## hcp Sc [P6$_{3}$/mmc]
PET-OMAD-S (machine-learned potential) results
remark: without LO-TO splitting
highest phonon wavenumber at q = 0 (without LO–TO splitting): 190 1/cm
experiment: highest zone-centre phonon = 230.5 cm⁻¹ (inelastic neutron scattering)

## vacancy-ordered double perovskite Cs$_{2}$SnCl$_{6}$
DFT-r2SCAN results
calculated direct band gap: 3.208 eV
experiment: optical gap = 4.53 eV (powder, diffuse reflectance)

## hcp Mg [P6$_{3}$/mmc], (10$\bar{1}$0) plane strained biaxially by +4.5%, remaining dimensions unchanged
PBE+rVV10L results
remark: doubtful
avg. Fermi velocity v$_{F}$: 9.627 10⁵ m/s
strain energy E$_{s}$: 19.46 meV per atom

## rock salt SrO, at 12 GPa
DFT-PBEsol results
length of lattice vector a: 4.963 Å
crystal density: 5.629 g/cm3
nearest-neighbor distance averaged over all atoms: 2.482 Å
shortest O nearest-neighbour distance: 2.482 Å
distance from oxygen to the furthest atom in its first coordination sphere: 2.482 Å
relative volume variation: -9.649 %
experiment: SrO (Fm-3m) at ambient pressure: a = 5.14 Å; SrO (cubic, Fm-3m) at ambient pressure: density = 4.99 g/cm³ (single crystal, 300 K)

## rhombohedral NaN$_{3}$ (sodium nitride) [R$\bar{3}$m], (0001) plane strained biaxially by -1.6%
DFT-PBEsol results
volume per atom: 14.2 Å3/atom

## rhombohedral LaCuS$_{2}$ (lanthanum copper sulfide) [R$\bar{3}$m]
DFT-PBEsol results
wavenumber of the lowest-lying optical phonon at the Brillouin zone centre (negative if imaginary): 68.77 1/cm

## ZrMoN2 [P-6m2]
DFT-PBEsol results
volume per atom: 10.7 Å3/atom

## trigonal Al$_{3}$P$_{2}$As [P3m1]
DFT-PBEsol results
harmonic mean of the directional hole effective masses: 0.307 m0
polycrystalline shear modulus in the Voigt-Reuss-Hill approximation: 43.56 GPa
aggregate Young's modulus Y (VRH): 111.0 GPa
stiffness matrix element C11: 148.4 GPa
stiffness matrix element C12: 52.94 GPa

## cubic BAs [F-43m], +2.4% biaxial strain in the (110) plane, other dimensions held
AM05 results
strain energy E$_{s}$: 17.09 meV per atom
mean biaxial stress (tension positive): 8.027 GPa

## ZnO (zinc oxide)
AM05 results
volume per atom: 11.9 Å3/atom
experiment: volume = 11.90 Å³/atom (293 K, diffraction)

## Ga3P2Sb [I-4m2], on the lattice of Ga3As2Sb
DFT-HSE06 results
calculated band gap: 0.92 eV
experiment: Ga3P2Sb (alloy, F-43m): band gap = 1.65 eV (film)

## zinc-blende ZnS [F-43m], +1.5% biaxial strain in the (001) plane
DFT-PBEsol results
wavenumber of the lowest-lying optical phonon at the Brillouin zone centre (negative if imaginary): 271.9 1/cm
directionally averaged lattice thermal conductivity κ$_{L}$ at room temperature: 39.79 W/mK
lattice contribution to the thermal conductivity normal to the c axis at room temperature: 40.39 W/mK
κ$_{ph}$ ∥ c at room temperature: 38.58 W/mK
direction-averaged lattice contribution to the thermal conductivity at room temperature with every element isotopically pure: 45.26 W/mK
experiment: unstrained ZnS (cubic, F-43m): thermal conductivity = 0.27 W/(cm K) (300 K); unstrained ZnS (sphalerite, F-43m): thermal conductivity = 26.6 W/(m K) (single crystal, 273 K); unstrained ZnS (zincblende, F-43m): thermal conductivity = 0.26 W/(cm K) (300 K)

## tetragonal W$_{3}$Mo intermetallic [P4$_{2}$/mmc]
DFT-r2SCAN results
formation energy per atom: 0.10 eV/atom

## cubic HgTe (mercury telluride) [F$\bar{4}$3m]
DFT (LDA) results
volume per atom: 33.2 Å3/atom
experiment: volume = 33.85 Å³/atom (diffraction)

## rhombohedral Ge$_{2}$STe [R3m], (0001) plane strained biaxially by -0.5%
DFT (LDA) results
calculated direct band gap: 0.587 eV

## tetragonal Ta$_{2}$RuCu intermetallic [P4mm]
DFT-PBEsol results
θ$_{D}$ from elastic constants: 340.4 K

## half-Heusler YNiSb, at 4.5 GPa
PET-OMat-S (machine-learned potential) results
directionally averaged lattice thermal conductivity κ$_{L}$ at room temperature: 10.68 W/mK
direction-averaged lattice contribution to the thermal conductivity at room temperature with every element isotopically pure: 11.01 W/mK
experiment: YNiSb (F-43m) at ambient pressure: thermal conductivity = 2.3 W/(m K) (300 K, lattice part)

## tetragonal Mg$_{2}$ZnO$_{3}$ (magnesium zinc oxide) [I4/mmm], (001) plane strained biaxially by +1.5%
DFT-PBE results
electron effective mass m*: 0.29 m0

## anti-CdI2-type Ta$_{2}$C, (0001) plane strained biaxially by -1.2%
DFT-PBEsol results
volume per atom: 13.4 Å3/atom
experiment: unstrained Ta2C (P-3m1): volume = 13.77 Å³/atom (293 K, diffraction)

## cubic RbW intermetallic [Pm$\bar{3}$m]
DFT-PBEsol results
frequency of the highest optical mode at Γ in the computed cell: 135.7 1/cm
N(E) within ~0.4 eV of E$_{F}$: 2.112 states/eV per atom

## trigonal TiZr$_{2}$N$_{3}$ (titanium zirconium nitride) [P$\bar{3}$m1]
PET-OMat-S (machine-learned potential) results
formation energy per atom: -1.77 eV/atom

## trigonal Al$_{2}$PSb [P3m1], at 2 GPa
DFT-PBEsol results
remark: doubtful: the gap is so narrow that the bands may be inverted
electron effective mass m*: 0.17 m0

## cubic ZrPtGe (zirconium platinum germanide) [F$\bar{4}$3m], (111) plane strained biaxially by +2%
DFT-PBE results
volume per atom: 20.3 Å3/atom
experiment: unstrained ZrPtGe (Pnma): volume = 16.91 Å³/atom (295 K, diffraction)

## MgCdSe2 [R3m]
HSE06@PBE results
calculated direct band gap: 2.192 eV